First-principles data

SnGeSi4 (space group C2221) by DFT-r2SCAN -> calculated band gap 0.61 eV
Pb5S3Se2 (space group Immm) by HSEsol -> calculated band gap 0.80 eV
Ba2YTaO6 (space group Fm-3m), (110) surface, 6.0 Å film by DFT-PBE -> calculated band gap 2.16 eV; vs observed: bulk Ba2YTaO6 (Fm-3m): band gap 4.6 eV (powder, diffuse reflectance)
O3-type NaCoO₂, (112̄0) face, film 8.7 angstroms in thickness by DFT-HSE06 -> calculated band gap 2.55 eV
CdIn (space group P4/nmm), (110) face, film 4.5 angstroms in thickness by LDA (VWN) -> calculated band gap 0.00 eV
beta-Ga₂O₃, (100) face, film 17.9 angstroms in thickness by HSE06@PBE -> calculated band gap 3.96 eV; vs observed: bulk Ga2O3 (β, C2/m): optical gap 4.7 eV (single crystal, (100) face, UV transmission)
Nb2MoSi6 (space group C222), (001) surface, 19.6 Å film by optB86b-vdW -> calculated band gap 0.00 eV
In₂PBr (space group Pmn2₁), (100) face, film 8.3 angstroms in thickness by HSE06@PBE -> calculated band gap 0.99 eV
zinc-blende CdTe (space group F4̄3m), (110) face, film 7.0 angstroms in thickness by LAK -> calculated band gap 1.85 eV; vs observed: bulk CdTe (F-43m): band gap 1.47 eV (direct)
HfSe₂, freestanding sheet by HSEsol -> calculated band gap 1.11 eV
beta-MoSi₂ by DFT-r2SCAN -> calculated band gap 0.15 eV
rock-salt NaI by DFT-HSE06 -> calculated band gap 4.71 eV; vs observed: band gap 5.8 eV
Zr₃MoC₄ (space group C2/m) by DFT-PBEsol -> calculated band gap 0.00 eV
Cu₂GaInO₄ (space group P3̄m1), (112̄0) face, film 7.8 angstroms in thickness by DFT-PBEsol -> calculated band gap 0.31 eV
SrZrO3 (space group Imma) by PW91 -> calculated band gap 3.56 eV
Mg₄CdO₅ (space group Immm), (010) face, film 4.3 angstroms in thickness by DFT (LDA) -> calculated band gap 2.26 eV
Sn₄TeS₃ (space group Pm3̄m) by mBJ -> calculated band gap 0.00 eV
zinc-blende InP (space group F-43m) by DFT (LDA) -> calculated band gap 0.22 eV; vs observed: band gap 1.35 eV (300 K)
HfZrO₄ (space group Pc), (010) face, film 10.5 angstroms in thickness by DFT-HSE06 (remark: doubtful: the cells may differ in a second way, such as a distortion that only some of them made, so their differences needn't come from the stated change) -> calculated band gap 5.51 eV
InGa₃S₄ (space group Pm) by GW (G₀W₀@PBE) -> calculated band gap 2.65 eV
PbI₂ (space group Cmce), freestanding sheet, 3-layer by rSCAN -> calculated band gap 2.69 eV; vs observed: PbI2 (R-3m): band gap 2.98 eV (film, 1 layer, scanning tunnelling spectroscopy)
InGaAsSb (space group R3m), (112̄0) face, film 8.8 angstroms in thickness by DFT-PBE -> calculated band gap 0.80 eV
InS (space group P63/mmc) by rev-vdW-DF2 -> calculated band gap 0.67 eV; vs observed: InS (Pnnm): band gap 1.9 eV (single crystal, 300 K, optical measurements)
δ-Al₃Ni₂, (0001) face, film 9.7 angstroms in thickness by DFT-PBEsol -> calculated band gap 0.00 eV